DFT results

* ordered Sc0.8In0.2N [I4/m], (001) plane strained biaxially by -1%: PET-OMat-S+D3(BJ) (machine-learned potential) volume 11.4 Å³/atom
* Ga6InAlN8 [P-42m], (001) plane strained biaxially by +0.5%: GFN1-xTB (tight binding) volume 13.4 Å³/atom
* Li2TaNbO6 [C2], (100) plane strained biaxially by -1%: PBEsol volume 11.7 Å³/atom
* η2-AlCu, +1.2% axial strain in the [001] direction: PET-MAD-S 1.6 (machine-learned potential) volume 13.8 Å³/atom [lab value: unstrained AlCu (C2/m): volume = 14.03 Å³/atom (diffraction)]
* AgAlO2 [P63/mmc]: PBEsol+D3(BJ) volume 10.8 Å³/atom [lab value: volume = 11.09 Å³/atom (diffraction)]
* ordered Si0.5Ge0.5 [Cm]: PBEsol volume 21.3 Å³/atom
* In2SbBi [R3m]: PBEsol+D3 volume 36.0 Å³/atom
* beta-tin Si [I41/amd], +4.5% uniaxial strain along [110]: PBE+D3 volume 15.4 Å³/atom [lab value: unstrained Si (Fd-3m): volume = 20.02 Å³/atom (298 K, diffraction)]
* La5YO9 [R3], +2.4% biaxial strain in the (0001) plane: SevenNet-0 (machine-learned potential) volume 16.4 Å³/atom
* ordered W0.75Mo0.25O3 [P4], (001) plane strained biaxially by -1.5%: PBEsol volume 13.2 Å³/atom
* InGaAlN3 [Imm2]: revTPSS volume 10.3 Å³/atom
* B4N3P [Cm]: MACE-MPA-0 (machine-learned potential) volume 7.5 Å³/atom